Calculated properties

formula & space group & case & functional & remark & DFT+U+V bandgap Eg (PBEsol functional) [eV] & experimental value \\
\hline
spinel cobalt manganite & - & element: Mn & PBEsol+U+V (U and V by linear response) & - & 2.02 & - \\
Li2FeAlO4 & C2221 & element: Fe & PBEsol+U+V (U and V by linear response) & - & 3.87 & - \\
Sr3Cu2O5 & Immm & element: Cu & PBEsol+U+V (U and V by linear response) & - & 1.84 & - \\
Mn3WO6 & R-3 & element: W & PBEsol+U+V (U and V by linear response) & - & 2.60 & - \\
Dy3CrO6 & R-3 & element: Cr & PBEsol+U+V (U and V by linear response) & 4f levels left out & 4.27 & - \\
orthorhombic vanadium pentoxide & Pmmn & element: V & PBEsol+U+V (U and V by linear response) & - & 3.24 & optical gap 2.47 eV (orthorhombic alpha-V2O5, powder, UV-Vis absorption) \\
Ga2VO4 & Imma & element: V & PBEsol+U+V (U and V by linear response) & - & 1.05 & - \\
MnFe3O5 & Cmcm & element: Mn & PBEsol+U+V (U and V by linear response) & - & 2.50 & - \\
CaV4O8 & C2/m & element: V & PBEsol+U+V (U and V by linear response) & - & 2.47 & - \\
Sr2Pr2NiCrO8 & Amm2 & element: Cr & PBEsol+U+V (U and V by linear response) & 4f levels left out & 1.57 & - \\